* Ca3Pt3Al8 in C2/m: r²SCAN Ca 3d partial density of states at the Fermi level per eV per Ca atom 0.27, Pt 5d partial density of states at the Fermi level per eV per Pt atom 0.14, Al 3p partial density of states at the Fermi level per eV per Al atom 0.25
* Ca4Cu5Si3 in Cm: r²SCAN atomic volume 18.3 Å3/atom
* C12H12AgK5N2O22S4 in P-1: r2SCAN+rVV10 shifted to the HSE06 gap refractive index n at 19° from [100] (λ = 589 nm) 1.59, real part of the refractive index at 589 nm with the electric field 30° off the b axis 1.91, refractive index (589 nm, 5° from c) 2.07
* CoNiAs2 in P-3m1: r²SCAN optical reflectivity R at 450 nm 39 %, optical reflectivity R at 550 nm 53 %, optical reflectivity R at 633 nm 58 %, optical reflectivity R at 650 nm 59 %
* CuRuF7 in Imma: HSE calculated min. direct gap 3.07 eV
* SrLaAu2Ge2 in Imm2: r²SCAN EFG Vzz (Sr) -1.96 ×10²¹ V/m², quadrupole asymmetry parameter for strontium 0.38, Sr NQCC (absolute value) 14.4 MHz, highest nuclear quadrupole resonance frequency of strontium 2.38 MHz, EFG Vzz (La) -4.46 ×10²¹ V/m², quadrupole asymmetry parameter for lanthanum 0.12
* La2Au3Sb in Fmmm: r²SCAN calculated SOC-corrected band gap 0.00 eV
* Cs3Li2Br3Cl2 in I4/mmm: r2SCAN+rVV10 calculated band gap Eg 5.10 eV
* Sc3CuZn in Cmcm: r²SCAN Sc 3d orbital occupancy per atom 2.0, EF-referenced center of mass of the occupied Sc 3d partial DOS -1.41 eV, Cu 3d orbital occupancy per atom 9.7, EF-referenced center of mass of the occupied Cu 3d partial DOS -3.23 eV, Zn 3d orbital occupancy per atom 9.9, EF-referenced center of mass of the occupied Zn 3d partial DOS -7.30 eV
* TiCuSiP in P4/nmm: r²SCAN calculated band gap Eg 0.00 eV
* EuAu3(CN)6·3H2O in P63/mcm: r2SCAN+rVV10 atomic volume 13.0 Å3/atom; vs measured: volume 13.95 Å³/atom (296 K, diffraction)
* KYSiSe4 in P21: r2SCAN+rVV10 K 3p orbital occupancy per atom 6.0, centroid of the occupied K 3p PDOS (E_VBM = 0) -13.24 eV, Y 4d orbital occupancy per atom 1.7, Si 3p orbital occupancy per atom 2.3, Se 4p orbital occupancy per atom 4.7, centroid of the occupied Se 4p PDOS (E_VBM = 0) -1.87 eV
* Ba3Fe2InO8 in P-3m1: r2SCAN+U maximum sphere-projected spin moment 3.43 Bohr magnetons
* Cr3Mn in P4/mmm: r²SCAN log-log slope of magnetic moment versus volume 1.60, inverse volume compressibility 64.1 GPa
* Ra2Cu2VF12 in P-1: r2SCAN+U closest V–F contact distance 1.80 Å, closest Cu–F contact distance 1.86 Å, closest Ra–F contact distance 2.78 Å
* LiCo(SO4)(OH) in P21/c: r2SCAN+U shifted to the HSE06 gap n∞ 1.66, high-frequency relative permittivity 2.75, real part of the complex refractive index at 589 nm 1.67, long-wavelength refractive-index anisotropy 0.012, birefringence value (Δn) at λ = 589 nm 0.013, reciprocal dispersive power 63